DFT results

| crystal | symmetry | system | observed | functional | V/N [A^3/atom] |
|---|---|---|---|---|---|
| TiTaCoAl | #47 | - | - | PET-OMat-S (machine-learned potential) | 14.9 |
| BaSrDyTaO₆ | #216 | - | - | SevenNet-l3i5 (machine-learned potential) | 15.2 |
| ordered Hf₀.₅Zr₀.₅Cl₄ | #3 | under biaxial strain of +3% in the (001) plane | - | PET-OMAD-S+D3(BJ) (machine-learned potential) | 26.8 |
| CoNi₃CuAl₅ | #99 | - | - | SevenNet-0 (machine-learned potential) | 12.3 |
| ideal beta-cristobalite silica | - | - | volume 15.04 Å³/atom (diffraction) | MACE-MPA-0+D3(BJ) (machine-learned potential) | 17.2 |
| Mn₂Co₂N | #65 | +0.5% [100] uniaxial strain | - | PET-OMat-S (machine-learned potential) | 10.2 |
| chalcopyrite copper indium diselenide | - | under biaxial strain of -0.75% in the (001) plane | unstrained CuInSe2 (I-42d): volume 24.29 Å³/atom (diffraction) | r2SCAN | 24.4 |
| ordered KGaS₀.₂₅Se₁.₇₅ | #156 | - | - | r²SCAN+D3(BJ) | 29.4 |
| Ti₁₀CoHg₆ | #162 | - | - | PBE | 18.3 |
| AgLiBeS2 | I-4m2 | - | - | SevenNet-0 (machine-learned potential) | 15.6 |
| fluorite-type Al₂Cu | - | under biaxial strain of -2% in the (001) plane | unstrained Al2Cu (I4/mcm): volume 14.96 Å³/atom (diffraction) | LDA | 15.0 |
| GaB₄N₃P₂ | #160 | under biaxial strain of +1% in the (0001) plane | - | PET-OMAD-S (machine-learned potential) | 9.4 |
| HfZr3 | P63/mmc | +1.6% biaxial strain in the (0001) plane | - | PET-OMAD-S (machine-learned potential) | 22.7 |
| TiIr₃O₈ | #12 | +1.2% [010] uniaxial strain | - | SevenNet-l3i5 (machine-learned potential) | 11.0 |
| MnCoPt₂ | #47 | - | - | MACE-MPA-0 (machine-learned potential) | 14.1 |
| ordered In₀.₆₂₅Ga₀.₃₇₅Se₀.₇₅S₀.₂₅ | #156 | -1.6% [0001] uniaxial strain | - | PBE+D3(BJ) | 26.5 |
| Li2BiNbO6 | R-3 | - | - | CHGNet 0.3.0 (machine-learned potential) | 11.8 |
| Sn₂CSi | #115 | - | - | PET-MAD-S 1.6 (machine-learned potential) | 21.2 |
| Ca₂NCl (calcium nitride chloride) | #166 | - | - | PET-OMAD-S (machine-learned potential) | 18.4 |
| TiSn₃S₂Se₆ | #156 | under an applied pressure of 1.5 GPa | - | PBE+D3(BJ) | 22.8 |
| ScSn₂BiO₆ | #38 | - | - | SevenNet-0 (machine-learned potential) | 15.8 |
| Ge₄C | #74 | - | - | LDA | 18.4 |
| ordered Ga₀.₇₅Al₀.₂₅P₀.₇₅As₀.₂₅ | #38 | - | - | MACE-MPA-0 (machine-learned potential) | 21.5 |
| L11 NiCu | R-3m | -0.8% uniaxial strain along [1-100] | - | LDA | 10.3 |
| ordered Mg₀.₁₂₅Cd₀.₈₇₅S₀.₇₅Se₀.₂₅ | #156 | - | - | PET-MAD-S 1.6 (machine-learned potential) | 25.8 |
| InGaAsBi | #160 | - | - | PET-OMAD-S (machine-learned potential) | 29.8 |
| LiSbTe2 | P-3m1 | - | - | PBEsol | 27.4 |
| NbWMoS₆ | #8 | under biaxial strain of +1% in the (100) plane | - | PBE+D3(BJ) | 17.7 |
| ordered Zr₀.₅Hf₀.₅N | #123 | - | - | LDA | 11.4 |
| Hf3Zr2N5 | C2/m | - | - | PBE | 11.9 |
| TiSiO4 | C2 | - | - | rigid-ion Morse (force field) | 20.0 |
| MgZn₂O₃ | #186 | - | - | PW91 | 12.2 |